Calculations on LiAg(BF4)2 (P-3m1, no. 164) with r²SCAN yield an electric field gradient (EFG) Vzz at boron nuclei of -0.21 ×10²¹ V/m², a B quadrupolar asymmetry parameter ηQ of 0.00, a size of the B NMR quadrupolar coupling CQ of 0.203 MHz and a frequency of the uppermost B NQR line of 0.102 MHz. With r²SCAN+rVV10, we obtain for K2Se2 (P-62m, no. 189) a splitting of the top two valence bands of 0.00 eV. With r²SCAN+rVV10, we obtain for AuTe2S (P-1) a dNN(Te–S) of 2.51 Å and a dNN(Au–Te) of 2.66 Å. With r²SCAN+rVV10, we obtain for CsAuPSeS2 (C2/m) an electron effective mass m* of 0.46 m_0. Calculations on Ag4PdF5 (I4/m, no. 87) with r²SCAN yield a mean atomic volume of 14.7 Å³/atom. Calculations on wurtzite-derived MgGeN2 with GW (G0W0@r²SCAN) yield a computed smallest direct gap of 4.63 eV, a Z_VBM of 0.79, a Z(CBM) of 0.82, a computed SOC-corrected band gap of 4.63 eV and a computed Eg^dir (with SOC) of 4.63 eV. Experimentally, MgGeN2 (Pna21) has a band gap of 4.28 eV (film, optical transmittance). With r²SCAN+U+rVV10, we obtain for KCaCo2Cl8 (P-1, no. 2) an electron DOS mass mde of 7.7 m_0, a Nc at 300 K of 5.3e+20 per cm³, a separation between the lowest conduction band and the next one of the same spin of 2.51 eV, a hole effective mass of 5.2 m_0, a valence-band density-of-states effective mass of 4.4 m_0 and a NV (300 K) of 2.4e+20 per cm³. With r²SCAN, we obtain for NaInW2O8 (P2/c, no. 13) an electric field gradient (EFG) Vzz at sodium nuclei of -0.64 ×10²¹ V/m², a Na quadrupolar asymmetry parameter ηQ of 0.11, a size of the Na NMR quadrupolar coupling CQ of 1.62 MHz, a frequency of the uppermost Na NQR line of 0.811 MHz, an electric field gradient (EFG) Vzz at indium nuclei of -5.51 ×10²¹ V/m² and an In quadrupolar asymmetry parameter ηQ of 0.96. With r²SCAN, we obtain for Hf4C2BiSe (P-6m2, no. 187) a plasma energy ħω_p of 4.52 eV, a root-mean-square Fermi velocity of 6.96 ×10⁵ m/s, a ρλ of 17.1 ×10⁻¹⁶ Ω m², an ωp,min of 2.46 eV, a largest principal plasma frequency of 5.25 eV and a best-axis ρλ of 12.5 ×10⁻¹⁶ Ω m². Calculations on Na3PtO4 (P2/c, no. 13) with r²SCAN yield an electron effective mass along a direction 2° from the reciprocal axis c* of 19 m_0, an electron effective mass me* along the b direction of 28 m_0 and an electron effective mass me* at 2° from a of 34 m_0. With r²SCAN, we obtain for MgPd12Pt3 (P4/mmm, no. 123) a mean atomic volume of 15.0 Å³/atom. Calculations on YZr5 (Cm, no. 8) with r²SCAN yield an unscreened Drude plasma frequency ħω_p of 3.03 eV, a minimum Drude plasma frequency over polarization directions of 2.76 eV, a lowest plasmon excitation energy of 9.33 eV, a −Re(ε)/Im(ε) at a wavelength of 633 nm of 0.11, a solar absorptivity of the opaque material of 38 % and a visible transmittance T_vis at a film thickness of 10 nm of 17 %.